We ran GGA-PBE on HfLi$_2$MoO$_6$ (C2) (under biaxial strain of -1.6% in the (010) plane) and found that its elastic strain energy is 2.840 meV per atom and its average in-plane stress (tensile positive) is -2.012 GPa. We ran r²SCAN+D3(BJ) on ordered SnS$_{1.5}$Se$_{0.5}$ (P3m1) and found that its calculated min. direct gap is 1.676 eV. When Ga$_5$InN$_6$ (P31m) (under biaxial strain of -2% in the (10$\bar{1}$0) plane) is calculated with PET-MAD-S 1.6+D3(BJ) (machine-learned potential), the elastic strain energy is 10.42 meV per atom and the average in-plane stress (tensile positive) is -7.128 GPa. When AgO4I (I-42m) (-2% biaxial strain in the (001) plane) is calculated with vdW-DF, the volume per atom is 17.4 Å³/atom. In experiments on unstrained AgO4I (I41/a), the volume is 14.51 Å³/atom (diffraction). We ran r²SCAN on GePd$_3$Y (P4mm) and found that its volume per atom is 18.2 Å³/atom. We ran LDA on a two-dimensional (2D) nanosheet of SSn and found that its calculated energy gap is 2.25 eV. When BiLiO$_3$ (R$\bar{3}$c) (fixed LiNbO$_3$ cell) is calculated with GGA-PBE, the average nearest-neighbor distance is 1.846 Å and the ⟨d$_{NN}$⟩ (Bi site, 6-fold coordination) is 2.065 Å. We ran GGA-PBEsol on AgCd (Fd$\bar{3}$m) and found that its calculated energy gap is 0.00 eV. Experiment gives AgCd (Pm-3m) a band gap of 0 eV (metallic, no gap). When As$_2$Mg$_2$Sr (P$\bar{3}$m1) (fixed CaMg$_2$As$_2$ cell) is calculated with SCAN, the calculated energy gap is 1.54 eV. When Cs2RbAsBr6 (Fm-3m) (+0.5% biaxial strain in the (001) plane) is calculated with GGA-PBEsol, the orientationally averaged effective hole mass (harmonic average) is 1.012 mₑ, the elastic strain energy is 0.184 meV per atom and the average in-plane stress (tensile positive) is 0.197 GPa. We ran PBE+D3(BJ) on C$_4$PbSi$_4$Sn (Imm2) and found that its D(E) averaged from about 0.2 eV below to about 0.2 eV above E$_F$ is 0.170 states/eV per atom. We ran GGA-PBEsol on B2 AlNi and found that its D(E) averaged from about 0.2 eV below to about 0.2 eV above E$_F$ is 0.411 states/eV per atom and its average electron speed at the Fermi level is 7.403 10⁵ m/s.